DFT results

Crystal	Space group	Case	Functional	Remark	Result	experimental value
Bi₃S₄Cl	R3m	-	r2SCAN meta-GGA	-	electronic permittivity 8.64; lowest optical vibration at Γ 13 cm⁻¹; highest vibration at Γ, with the longitudinal shift 267 cm⁻¹; mean frequency of the polar vibrations 83 cm⁻¹	-
dysprosium sesquiselenide	Pnma	-	G0W0@r2SCAN	4f levels left out	calculated band gap by G0W0 to which the spectrum is moved 1.44 eV; calculated band gap by G0W0 1.44 eV	-
TiTaPt₄Zn₂	P4/mmm	-	r2SCAN meta-GGA	-	bulk modulus 223 GPa	-
SiTe2	I-42d	temperature: 900, bands: hse06, carriers: electrons, doping: 19	strained cells' stresses (r2SCAN)	-	longitudinal modulus, as AMSET was given it 33 GPa	-
Sn₃W₂O₉ (12-30) surface	P6₃/m	-	r2SCAN meta-GGA	-	surface energy 0.41 J/m²	-
ScTeS	C2/m	-	r2SCAN meta-GGA	-	magnetic moment 0.00 μB per atom	-
Ag₃Ge₅As₆	I-43m	-	r2SCAN meta-GGA	-	calculated band gap 0.74 eV	-
BaLa₂Si₂S₂ (0001) surface	R-3m	-	r2SCAN meta-GGA	-	surface energy 0.95 J/m²	-
Cu2SiO3	Cmc21	-	phonons at Γ and the response to a field (r2SCAN)	-	static permittivity, as AMSET was given it 7.7; polar phonon's effective energy 50 meV	-
Ge₂As₂Te₅	P-3m1	-	HSE06 hybrid DFT	-	calculated least direct gap 0.53 eV	-
ordered Hg₀.₅Zn₀.₅Te	I-42d	temperature: 300	r2SCAN meta-GGA	-	lattice thermal conductivity in its best direction at 300 K by the Boltzmann equation in r2SCAN 1.14 W/(m K); mean lattice thermal conductivity with one isotope of each element at 300 K by the Boltzmann equation in r2SCAN 1.07 W/(m K); share of the heat-carrying phonons' scattering that is by four-phonon collisions at 300 K by the Boltzmann equation in r2SCAN 28.7 %; free path beyond which half of the heat is carried at 300 K by the Boltzmann equation in r2SCAN 49.5 nm; lattice thermal conductivity along a at 300 K by the Boltzmann equation in r2SCAN 1.03 W/(m K); lattice thermal conductivity along b at 300 K by the Boltzmann equation in r2SCAN 1.03 W/(m K)	-
Pd5Cu2In2	Cmcm	-	r2SCAN meta-GGA	-	bulk modulus 157 GPa	-
Pt₂Ag₅H₄ (001) surface	I4/mmm	-	r2SCAN+D4	-	surface energy 0.23 J/m²	-
ScNi	Pm-3m	-	r2SCAN, Reuss's bound at 300 K	-	Reuss bulk modulus at 300 K by r2SCAN 111.6 GPa	-
ScSbS₃	Pnma	-	r2SCANh	-	volume 22.2 Å³ per atom	-
Sb3O3(BO3)	P21	(001) surface	r2SCAN+rVV10	-	surface energy 0.14 J/m²	-
Cs₂Li₂TiO₄	P-1	temperature: 300	r2SCAN meta-GGA	-	lattice thermal conductivity in its best direction at 300 K by the Boltzmann equation in r2SCAN 1.18 W/(m K); mean lattice thermal conductivity with one isotope of each element at 300 K by the Boltzmann equation in r2SCAN 1.03 W/(m K); share of the heat-carrying phonons' scattering that is by four-phonon collisions at 300 K by the Boltzmann equation in r2SCAN 14.0 %; free path beyond which half of the heat is carried at 300 K by the Boltzmann equation in r2SCAN 13.7 nm; lattice thermal conductivity along a at 300 K by the Boltzmann equation in r2SCAN 1.16 W/(m K); lattice thermal conductivity along b at 300 K by the Boltzmann equation in r2SCAN 1.12 W/(m K)	-
Ag₃Sn₅P₆	I-43m	temperature: 600, bands: hse06, carriers: holes, doping: 19	AMSET without the carriers' screening of phonons (r2SCAN's bands fitted to HSE06's, with spin-orbit coupling)	-	Seebeck coefficient with 10¹⁹ holes per cm³ at 600 K by AMSET 470 μV/K; peak power factor with holes at 600 K by AMSET 48.3 μW/(cm K²); peak power factor with holes at 600 K by AMSET along the best axis 48.3 μW/(cm K²); ratio of the best axis's peak power factor with holes at 600 K by AMSET to the worst axis's at that doping 1.0; peak figure of merit with holes at 600 K for an assumed lattice 1.73	-
Sb₅Te₄ (01-13) surface	P-3m1	-	r2SCAN+rVV10	-	work function 4.28 eV	-
SrThAsP	F-43m	temperature: 300, grain: 50	Boltzmann equation in r2SCAN+rVV10	-	mean lattice thermal conductivity at 300 K by the Boltzmann equation in r2SCAN 6.36 W/(m K); lattice thermal conductivity in its worst direction at 300 K by the Boltzmann equation in r2SCAN 6.36 W/(m K); ratio of the best direction's lattice thermal conductivity to the worst's at 300 K by the Boltzmann equation in r2SCAN 1.00; mean width of the phonons, as a share of their frequency, at 300 K by the Boltzmann equation in r2SCAN 0.91 %; share of the lattice thermal conductivity that is tunnelling between modes at 300 K by the Boltzmann equation in r2SCAN 2.17 %; mean lattice thermal conductivity in r2SCAN with dispersion forces at 300 K in grains of 50 nm 2.2 W/(m K)	-
LiCr(SeO₃)₂	P3	-	r2SCAN+U	the magnetic order is undecided	largest atomic moment 2.43 μB; magnetisation 0.09 T; lead of parallel spins over the best other order -2 meV per magnetic atom	-
Al₈Ti₃N₁₂	P31m	-	a learned potential, harmonic, on a structure that the potential relaxed and DFT didn't	-	lowest optical phonon at Γ (negative if imaginary) by a learned potential 75 cm⁻¹; highest phonon at Γ without the LO shift by a learned potential 863 cm⁻¹; lowest phonon among the waves that double the cell (negative if imaginary) by a learned potential 21 cm⁻¹; most imaginary phonon (negative, or 0 if there is none) by a learned potential -80 cm⁻¹; top of the phonon spectrum by a learned potential 928 cm⁻¹	-
CaBeAlSiSb	P3m1	-	r2SCAN meta-GGA	-	formation energy -0.36 eV per atom	-
rutile TiO2	P42/mnm	(110) surface	r2SCAN meta-GGA	-	ionization energy 7.61 eV	ionisation energy = 8.2 eV ((110) face)
YBiTe₃	R-3m	temperature: 600, bands: hse06, carriers: holes, doping: 19	AMSET without the carriers' screening of phonons (r2SCAN's bands fitted to HSE06's, with spin-orbit coupling)	-	mobility of holes at 600 K by AMSET 3 cm²/(V s); mobility of holes at 600 K by AMSET along the second-best axis 4 cm²/(V s); share of polar phonons in the pure crystal's scattering of holes at 600 K 95 %; rate at which polar phonons scatter holes in the pure crystal at 600 K 275.3 per ps; mobility with 10¹⁹ holes per cm³ at 600 K by AMSET 3 cm²/(V s); conductivity with 10¹⁹ holes per cm³ at 600 K by AMSET 8 S/cm	-
Ti₂VO₆	P4₂/mnm	-	r2SCAN+U	-	largest atomic moment 0.81 μB; magnetisation 0.00 T; lead of parallel spins over the best other order -2 meV per magnetic atom	-
CuMn₃Te₄	P-43m	-	r2SCAN meta-GGA	-	shear modulus 11 GPa; Young's modulus 30 GPa	-
PtAsP	P2₁3	-	HSE06 hybrid DFT	-	calculated band gap 1.17 eV	-
NiNbVO6	C2/m	-	HSE06, on the structure from r2SCAN, of the electrons alone, at long wavelengths	-	refractive index 2.336; birefringence 0.258	-
ordered ZnSe₀.₇₅S₀.₂₅	P-43m	-	HSE06 hybrid DFT	-	calculated band gap 2.64 eV	-
Na5AgAl2F12	R3	-	r2SCAN meta-GGA	-	magnetic moment 0.00 μB per atom	-
Zn3Ge2As4P2H4	I-42d	-	r2SCANh	-	static dielectric constant 9.9	-